Computed values

1. ordered ReTe1.75S0.25 [Cm, no. 8]: rev-vdW-DF2 volume 24.1 Å³/atom
2. ordered Ga0.5Al1.5O3 [R-3, no. 148], +2% biaxial strain in the (0001) plane: MACE-MPA-0+D3(BJ) (machine-learned potential) volume 9.7 Å³/atom
3. Li6AsO5Cl [F-43m, no. 216], +0.75% biaxial strain in the (001) plane: SevenNet-l3i5 (machine-learned potential) volume 12.0 Å³/atom
4. LiPbH3 [Pm-3m, no. 221]: LAK volume 11.3 Å³/atom
5. LaCuS2 [P21/c, no. 14], +2% uniaxial strain along [010]: GGA-PBEsol volume 20.0 Å³/atom [experiment: unstrained LaCuS2 (P21/c): volume 20.86 Å³/atom (diffraction)]
6. Mn6Ni2CN [P4/mmm, no. 123]: GGA-PBE volume 11.3 Å³/atom
7. Ge2Sn2STe3 [Pmmm, no. 47]: GGA-PBE volume 28.6 Å³/atom
8. alpha-Bi2SeO5 [Aem2], +1.5% uniaxial strain along [001]: PBE+D3(BJ) volume 16.2 Å³/atom [experiment: unstrained Bi2SeO5 (Aem2): volume 15.91 Å³/atom (293 K, diffraction)]
9. KTaO3 [Pm-3m]: rVV10 volume 13.0 Å³/atom [experiment: volume 12.69 Å³/atom (298 K, diffraction)]
10. B2 ScAg [Pm-3m]: MS2 volume 19.8 Å³/atom [experiment: volume 19.86 Å³/atom (diffraction)]
11. laffittite (AgHgAsS3), -3% biaxial strain in the (001) plane: PET-MAD-S 1.6 (machine-learned potential) volume 22.2 Å³/atom [experiment: unstrained AgHgAsS3 (Cc): volume 21.86 Å³/atom (diffraction)]
12. Mn2FeO3 [P2/m, no. 10], -1.5% biaxial strain in the (001) plane: MACE-MPA-0 (machine-learned potential) volume 11.3 Å³/atom
13. ordered Sn0.875Si0.125 [P-43m, no. 215]: r2SCAN+rVV10 volume 32.9 Å³/atom
14. GeSn2N4 [P21/m, no. 11]: r²SCAN volume 15.3 Å³/atom
15. SrMgF4 [P4/mmm, no. 123]: GGA-PBEsol volume 13.1 Å³/atom [experiment: SrMgF4 (P21): volume 13.20 Å³/atom (150 K, diffraction)]
16. tetragonal PbTiO3 [P4mm], -0.8% biaxial strain in the (110) plane: PET-MAD-S 1.6 (machine-learned potential) volume 12.9 Å³/atom [experiment: unstrained PbTiO3 (P4mm): volume 12.62 Å³/atom (298 K, diffraction)]
17. ordered Al0.75Sc0.25N [P-43m, no. 215], -1.6% uniaxial strain along [110]: PET-MAD-S 1.6+D3(BJ) (machine-learned potential) volume 11.2 Å³/atom
18. BaO2 [Cmmm, no. 65]: GGA-PBE (remark: doubtful: it relaxed to a cell whose proportions differ from the given one's by over 8%) volume 18.2 Å³/atom [experiment: BaO2 (I4/mmm): volume 16.33 Å³/atom (diffraction)]
19. ordered Ge0.5Sn0.5O2 [Cmmm, no. 65]: SevenNet-l3i5 (machine-learned potential) volume 11.2 Å³/atom
20. Hf6O [P-31c, no. 163], -1% biaxial strain in the (0001) plane: r²SCAN volume 19.1 Å³/atom
21. Zr2CrB2 [P4/mbm, no. 127], +3% biaxial strain in the (001) plane: PET-OMat-S (machine-learned potential) (remark: not the ground state) volume 13.7 Å³/atom
22. rock-salt PbSe [Fm-3m], -2% biaxial strain in the (001) plane: r²SCAN volume 28.3 Å³/atom [experiment: unstrained PbSe (Fm-3m): volume 28.71 Å³/atom (diffraction)]
23. GeGa2Se2Te2 [I-4m2, no. 119]: SevenNet-0 (machine-learned potential) volume 26.2 Å³/atom
24. Ge2SiC [R3m, no. 160], at 12 GPa: DFT-LDA volume 13.5 Å³/atom
25. ZrW3Si4 [Cmc21, no. 36]: MACE-MPA-0 (machine-learned potential) volume 15.1 Å³/atom
26. PdAu3 [C2/m, no. 12], +0.8% biaxial strain in the (100) plane: SevenNet-l3i5 (machine-learned potential) volume 17.5 Å³/atom
27. ordered Ge0.4Si0.6 [Imm2, no. 44], +1% uniaxial strain along [001]: GGA-PBEsol volume 21.1 Å³/atom
28. RbLaAu4O8 [I-4, no. 82], -1.2% biaxial strain in the (001) plane: GGA-PBEsol volume 14.1 Å³/atom
29. Ga2InP3 [P3m1, no. 156], -1.5% biaxial strain in the (0001) plane: r²SCAN volume 21.5 Å³/atom
30. AgGaO2 [R3m, no. 160]: rev-vdW-DF2 volume 13.6 Å³/atom [experiment: AgGaO2 (Pna21): volume 13.59 Å³/atom (293 K, diffraction)]
31. ordered Ba0.5Ca0.5Al4 [C2/m, no. 12]: GGA-PBE volume 22.6 Å³/atom
32. tiemannite (HgSe): MACE-MPA-0+D3(BJ) (machine-learned potential) volume 29.7 Å³/atom [experiment: volume 27.98 Å³/atom (diffraction)]